Calculated properties

According to optB86b-vdW, InGaN2 (R-3m) has an electron band mass of 0.29 mₑ.
At the DFT (PBEsol) level, CdSnS2 (P-4m2) shows a cell volume per atom of 28.6 Å³/atom.
At the DFT (PBEsol) level, orthorhombic B₃PN₂ (Imm2, no. 44) shows a ΔHf of -0.63 eV per atom.
According to GLLB-SC, beta-cristobalite SiO₂ (I4̄2d, no. 122) has an electron band mass of 0.59 mₑ. Measurements on SiO2 (amorphous) find an electron mass of 0.5 m_e (film, tunnelling effective mass, thermally grown thin oxide, Fowler-Nordheim tunnelling).
According to GW (G0W0@PBE), zinc blende AlP has a computed band gap Eg of 2.34 eV. Measurements on it find a band gap of 2.45 eV (300 K).
At the DFT (PBEsol) level, cubic ZrAl₃ (remark: without LO-TO splitting) shows a highest phonon wavenumber at q = 0 (without LO–TO splitting) of 329 1/cm.
According to GLLB-SC, cubic Li₃Sb (under +3.6% shear between [001] and [110]) has a mh* (harmonic average over directions) of 0.329 mₑ.
At the PET-OMAD-S (machine-learned potential) level, antifluorite Rb₂S shows a cell volume per atom of 37.6 Å³/atom. As measured, it has a volume of 37.31 Å³/atom (diffraction).
According to HSE06@PBE, rhombohedral RbO₃Br (R3m, no. 160) has a computed minimum direct band gap of 5.244 eV.
At the DFT (PBE) level, face-centered cubic Ba (remark: doubtful) shows a VRH Poisson's ratio of 0.288. Measurements on Ba (bcc, Im-3m) find a Poisson's ratio of 0.28 (polycrystal, derived from measured elastic moduli).
At the DFT (PBE) level, rhombohedral Ca₂N (R3̄m, no. 166) (external pressure of 2 GPa) shows a product of resistivity and electron mean free path in the ab plane of 21.34 10⁻¹⁶ Ω m² and a ρ0λ along c of 201.4 10⁻¹⁶ Ω m².
At the DFT (PBEsol) level, gamma′-TaCo₃ shows an electronic DOS in a window of about ±0.2 eV centered on the Fermi energy of 0.956 states/eV per atom, a mean Fermi speed of 2.623 10⁵ m/s, a ħω_p (directional average) of 4.396 eV and a product of resistivity and electron mean free path, averaged over directions of 9.493 10⁻¹⁶ Ω m².
At the DFT (PBEsol) level, trigonal ScInGaN₃ (P3m1, no. 156) (biaxial ε∥ = +2.25%, (0001) plane) shows a θD from the mean sound velocity of 527.0 K.
According to DFT (PBEsol), rock salt LuS (biaxial ε∥ = +0.75%, (001) plane) has a product of resistivity and electron mean free path in the ab plane of 9.387 10⁻¹⁶ Ω m², a ρ0λ along c of 9.082 10⁻¹⁶ Ω m², a strain energy Es of 2.022 meV atom⁻¹ and an average in-plane stress (tensile positive) of 2.184 GPa.
At the DFT (r2SCAN) level, Zr2N2S (P-3m1) shows a ΔHf of -2.02 eV per atom.
According to DFT (PBEsol), wurtzite ZnS (P63mc) has an electron band mass of 0.17 mₑ. In the lab, it shows an electron mass of 0.28 m_e (experimental value quoted from Madelung's 1992 compilation).
According to GLLB-SC, tetragonal ordered In₀.₅Al₀.₅P (P4̄m2, no. 115) (biaxial ε∥ = +2.4%, (100) plane) has a computed minimum direct band gap of 2.466 eV. In the lab, In0.5Al0.5P (zincblende random alloy, F-43m) shows a smallest direct gap of 2.6 eV (film, low-temperature optical absorption).
According to DFT (LDA), trigonal YAlN₂ (P3m1, no. 156) has a cell volume per atom of 13.8 Å³/atom.
According to DFT (r2SCAN), body-centered cubic V has a cell volume per atom of 13.3 Å³/atom. Experiment gives V (Im-3m) a volume of 13.85 Å³/atom (300 K, diffraction).
According to DFT (r2SCAN), trigonal InAuPtSn (P3m1, no. 156) has a lowest zone-center optical phonon frequency (negative if imaginary) of 68.19 1/cm.
According to WC, tetragonal LaSnPb₂ (P4/mmm, no. 123) has a ΔHf of -0.52 eV per atom.
According to revTPSS, cubic ZrOs (Pm3̄m, no. 221) (remark: doubtful) has a mean Fermi speed of 9.452 10⁵ m/s.
According to SevenNet-0 (machine-learned potential), wurtzite AlN (P63mc) has a cell volume per atom of 10.6 Å³/atom. Measurements on it find a volume of 10.43 Å³/atom (diffraction).
At the optB86b-vdW level, rhombohedral ordered Al₀.₅Ga₀.₅N (R3̄m, no. 166) shows an electron band mass of 0.32 mₑ.